Computed values

KNaCuAs in No. 11, Cd replacing Cu (CdCu), 1/8 substitution; HSE; calculated widest gap in the density of states around E_F 1.278 eV; calculated E_LUMO − E_HOMO 0.000 eV
tetragonal sodium tetrahydroborate in No. 137, (001) facet, film 11.6 angstroms in thickness; TPSS (remark: doubtful: it includes the strain energy of another functional's geometry); surface formation energy 0.1 J/m²
NbW3S3Se5 in No. 6, neutral vacant Se site (VSe) (site 4 of 5), 24-atom supercell, referenced to the pure elements; optB88-vdW (remark: doubtful: it includes the strain energy of another functional's geometry); formation energy E_f 2.5 eV
HfZr6In in No. 187, neutral Ne interstitial (Ne_{i}), 24-atom supercell, referenced to the pure elements; r²SCAN; formation energy E_f 4.2 eV
Rb2AgCl7 in No. 12, (010) facet, film 13.7 angstroms in thickness; GGA-PBEsol; IP 6.9 eV
InGa5N5As in No. 8, neutral vacant N site (VN) (site 1 of 5), 36-site supercell; SG4; average DOS within approximately ±0.4 eV of the Fermi level 0.112 states/eV per atom
TiSn3NbS10 in No. 156, neutral vacant S site (VS) (site 8 of 10), 45-site supercell; r2SCAN+D3(BJ); average nearest-neighbor outward relaxation at the defect site 0.362 angstrom; greatest distance moved by any host atom 0.386 angstrom
wurtz-stannite Ag2CdGeS4; HSE; calculated widest gap in the density of states around E_F 1.761 eV; calculated E_LUMO − E_HOMO 1.761 eV [experiment: Ag2CdGeS4 (orthorhombic, Pna2_1, Pna21): band gap = 2.32 eV]
NbW3Se5Te3 in No. 8, neutral vacant Te site (VTe) (site 3 of 3), 24-atom supercell, referenced to the pure elements; r2SCAN+SOC (remark: doubtful: it includes the strain energy of another functional's geometry); formation energy E_f 2.3 eV
ordered Ag7Sn0.5Ge0.5 in No. 38, neutral antisite Sn on the Ag sublattice (SnAg) (site 4 of 7), 32-site supercell; HISS; average DOS within approximately ±0.4 eV of the Fermi level 0.241 states/eV per atom
ordered Cd0.5Zn0.5Se0.75Te0.25 in No. 5, Ga replacing Zn (GaZn), doped with 25% gallium; HSE; calculated widest gap in the density of states around E_F 1.164 eV; calculated E_LUMO − E_HOMO 0.000 eV
TiAl5 in No. 12, (010) facet, film 8.5 angstroms in thickness; GGA-PBEsol; surface formation energy 1.0 J/m²
TiVN in P3m1; PET-OMat-S (machine-learned potential); lowest zone-centre optic mode frequency (negative when imaginary) 191.9 cm⁻¹
L10 NiPt in No. 123, Ag replacing Ni (AgNi), doped with 6.25% silver; LDA; average DOS within approximately ±0.4 eV of the Fermi level 1.642 states/eV per atom; spin polarization near the Fermi level -25.61 %; total spin moment per cell 13.44 μB; largest on-site spin moment 0.657 μB
Ti2Au in No. 139, neutral vacant Ti site (VTi), Ti-rich limit, 27-atom supercell; GGA-PBEsol; formation energy E_f 2.9 eV
YZrAs in P4/nmm, (100) surface, 8.1 Å film; GGA-PBEsol; surface formation energy 1.6 J/m²
vanadium oxyphosphate, neutral vacant vanadium site (Va_{V}) in a sheet, 28-site supercell; HSE; thickness excluding van der Waals radii 2.216 angstrom; greatest distance moved by any host atom 1.561 angstrom
lanthanum chromium oxide in No. 167; GGA-PBEsol (remark: not the ground state); V/N 12 Å³/atom [experiment: volume = 11.79 Å³/atom (diffraction)]
Hf2TiSnS8 in No. 10; SOGGA (remark: doubtful: the gap is so narrow that the bands may be inverted); electron effective mass m* 0.47 m_0
MgCdHgTe3 in Cm, Al substituting for Hg, 1 in 6; PET-OMAD-S (machine-learned potential); substitutional energy -0.4 eV
FeCo6Ga3 in No. 11, (010) facet, film 4.0 angstroms in thickness; vdW-DF-cx; average DOS within approximately ±0.2 eV of the Fermi level 1.229 states/eV per atom; spin polarization near the Fermi level -57.20 %; largest on-site spin moment 2.740 μB
PtCu4 in No. 139; SevenNet-l3i5 (machine-learned potential) (remark: doubtful: it relaxed to a cell whose proportions differ from the given one's by over 8%); c44 90.78 GPa; ν_VRH 0.358; longitudinal sound velocity v_l (polycrystalline) 4.430 km/s; transverse wave speed c_T in a polycrystalline solid 2.080 km/s; θ_D from elastic constants 298.9 K
Ag5Sn in No. 65; HSE (remark: doubtful: it includes the strain energy of another functional's geometry); ΔH_f 0.0 eV/atom
Ni5AlSe2 in I4/mmm, sheet, 3 layers; HISS; average DOS within approximately ±0.2 eV of the Fermi level 0.275 states/eV per atom